First-principles data

1. Zr3W3Al2C4 [P3m1], neutral Al vacancy (next to 6 Al, 3 W and 3 Zr), 48-atom cell: r²SCAN average outward displacement of the defect's nearest neighbors -0.008 angstrom, maximum atomic displacement in the host lattice 0.049 angstrom
2. TaPt9Cu2 [P4/mmm], Nb substituting for Ta, 1 in 4: HSE06 N(E) within ~0.4 eV of EF 0.643 states/eV per atom
3. HfPdNiAl [P-6m2]: HSE06 N(E) within ~0.4 eV of EF 0.425 states/eV per atom
4. Mn₄Rh₈AlSi₃ [Pm-3m, No. 221]: PBEsol N(E) within ~0.4 eV of EF 0.424 states/eV per atom, spin polarization P close to the Fermi level 7.92 %, largest local magnetic moment (spin contribution) 3.608 μ_B, magnetocrystalline anisotropy per atom (positive favours an easy axis over an easy plane) 0.000 meV per atom, magneto-crystalline anisotropy energy (MAE) per volume (positive values favour an easy axis) 0.000 MJ/m³, orbital part of the moment on the most strongly magnetic element 0.020 μ_B
5. In₅AlN₅As [P1, No. 1], neutral In vacancy (site 1 of 5), 24-atom cell: r2SCAN+D3(BJ) (remark: doubtful: a missing or small moment may come from starting with too little spin, or none) N(E) within ~0.4 eV of EF 0.228 states/eV per atom
6. WPd₁₂ [Im-3, No. 204], neutral W-on-Pd antisite defect, 26-atom cell: r²SCAN N(E) within ~0.4 eV of EF 0.850 states/eV per atom
7. BiSb₃SeTe₅, two-dimensional crystal: r²SCAN (remark: doubtful) ionization potential (IP) 5.19 eV
8. silver thioaluminate [Pna2₁, No. 33]: rMGGAC calculated widest DOS gap near the Fermi level EF 3.147 eV, calculated electronic gap between occupied and empty levels 3.147 eV; vs expt.: AgAlS2 (I-42d): band gap = 3.13 eV (single crystal, room-temperature gap)
9. Fe3Co2Ni [P3m1]: HSE06 (remark: not the ground state; doubtful: the cells may be in different spin or electronic states, so their differences needn't come from the stated change) N(E) within ~0.2 eV of EF 0.530 states/eV per atom, spin polarization P close to the Fermi level -63.94 %
10. Ta₄GaTe₄Se₄ [F-43m, No. 216]: HISS N(E) within ~0.4 eV of EF 0.551 states/eV per atom
11. Ca5Ir3S9O3 [P-62m]: r²SCAN (remark: doubtful) elastic stiffness c11 52.11 GPa, elastic stiffness c12 56.41 GPa, elastic stiffness c13 35.82 GPa, elastic stiffness c33 187.3 GPa, elastic stiffness c44 37.35 GPa, maximum phonon frequency at Γ (simulation cell) 493.3 cm-1
12. Ti3Co [Cmcm], neutral Ti vacancy (14-fold site), 24-atom cell, Co-rich: r²SCAN formation energy E_f 2.53 eV
13. YGa₃Al₂N₆ [P2, No. 3]: MACE-MPA-0 (machine-learned potential) mean atomic volume 12.3 A^3/atom
14. HgSnBi₂(110) surface [Fm-3m, No. 225], 10.8 Å film: HSE06 (remark: doubtful: it includes the strain energy of another functional's geometry) specific surface energy 0.20 J/m²
15. V₆MnCo [P4/mmm, No. 123], neutral H interstitial, 32-atom cell: r2SCAN+rVV10 N(E) within ~0.4 eV of EF 0.792 states/eV per atom
16. Pd2AgSn4 [R-3m]: MACE-MPA-0 (machine-learned potential) elastic stiffness c44 21.33 GPa, Hill-averaged Poisson ratio 0.368, longitudinal sound speed in the polycrystalline material 3.321 km s⁻¹, S-wave velocity of the polycrystalline material 1.516 km s⁻¹, elastic-constant Debye temperature TD 179.0 K